Calculated properties

At the PET-OMat-S (machine-learned potential) level, cubic PtRhMo4 (F-43m) shows a lowest Γ-point phonon frequency excluding acoustic modes (imaginary reported as negative) of 77.43 cm^-1.
At the revM06 level, hexagonal SrNiO3 (P63/mmc) (at 9 GPa) shows an optical absorption threshold at 10 per micron of 5.468 eV, a 589 nm reflectivity of 14.68 %, a refractive index at 589 nm of 2.242, an extinction coefficient k at 589 nm of 0.000, a refractive index at 193 nm of 2.291 and an extinction coefficient k at 193 nm of 1.653.
At the DFT (PBEsol) level, monoclinic Pd4FeMn3 (P2/m) ((001) in-plane biaxial strain of -1%) shows a DOS within ~0.2 eV of EF of 0.701 states/eV per atom, a spin polarisation in the vicinity of the Fermi level of -55.86 %, a maximum spin magnetic moment on a single atom of 3.791 μ_B, a strain energy of 3.075 meV per atom and a mean in-plane stress σ∥ (positive = tensile) of -3.355 GPa.
According to DFT (PBEsol), orthorhombic Ta6V2HfC6 (Immm) has a DOS within ~0.4 eV of EF of 0.469 states/eV per atom.
At the r2SCAN meta-GGA level, rhombohedral ScIn3O6 (R-3) ([11-20], [0001] shear strain component = +5.4%) (remark: doubtful) shows an orientationally averaged effective hole mass (harmonic average) of 2.239 mₑ.
At the DFT-LDA level, orthorhombic lithium nitridoferrate(II) (Immm) (remark: doubtful: this method may have relaxed the cell to another structure than the given one) shows a calculated bandgap energy of 0.00 eV.
According to PBEsol+D3, defect chalcopyrite Al2CdTe4 has a calculated bandgap energy of 1.62 eV.
According to r2SCAN meta-GGA, rhombohedral lithium orthotellurate (R-3) has an average volume per atom of 9.6 A^3/atom. As measured, it has a volume of 9.70 Å³/atom (diffraction).
At the r2SCAN meta-GGA level, orthorhombic ZrInN2 (Imma) shows a D_calc of 7.729 g/cm3, an average distance from each atom to its closest neighbor of 2.318 angstrom, an a of 6.520 angstrom, a b lattice parameter of 9.274 angstrom and a cell length c of 6.654 angstrom.
At the r2SCAN meta-GGA level, cubic IrBa3O6 (Fm-3m) shows a net magnetization of 0.30 μB per atom.
At the PBEsol+D3(BJ) level, Cu3In2Bi (Amm2) shows a DOS within ~0.2 eV of EF of 0.341 states/eV per atom.
According to SG4, ZnTiN2 (Pna21) has an orientationally averaged effective hole mass (harmonic average) of 1.441 mₑ.
According to r2SCAN meta-GGA, trigonal Al3Ga3As2Sb4 (P3m1) ((10-10) in-plane biaxial strain of -2.4%) has a strain energy of 12.51 meV per atom and a mean in-plane stress σ∥ (positive = tensile) of -3.180 GPa.
According to r2SCAN meta-GGA, hexagonal tungsten silicide (+0.8% [1-100] uniaxial strain) has an a of 4.608 angstrom, a cell length c of 6.595 angstrom, a D_calc of 9.900 g/cm3, an average distance from each atom to its closest neighbor of 2.560 angstrom, a smallest first-neighbour distance of tungsten of 2.573 angstrom and a maximum distance from W to its first-shell neighbors of 2.693 angstrom. In the lab, unstrained WSi2 (CrSi2 type (C40), P6222) shows a density of 10.12 g/cm³ (X-ray density). In the lab, unstrained WSi2 (hexagonal, P6222) shows a = 4.614, c = 6.414 Å.
According to DFT (PBEsol), monoclinic Hg6PbMgSe8 (Pm) (constrained to the CdPbHg6Se8 lattice) has an optical absorption threshold at 10 per micron of 1.505 eV, a 589 nm reflectivity of 31.00 %, a refractive index at 589 nm of 3.252, an extinction coefficient k at 589 nm of 0.879, a refractive index at 193 nm of 1.867 and an extinction coefficient k at 193 nm of 1.895.
At the Stillinger-Weber (force field) level, 6H-zinc monosulfide (P63mc) (+3% [11-20] uniaxial strain) shows a strain energy of 3.437 meV per atom and a uniaxial stress σ (positive in tension) of 2.108 GPa.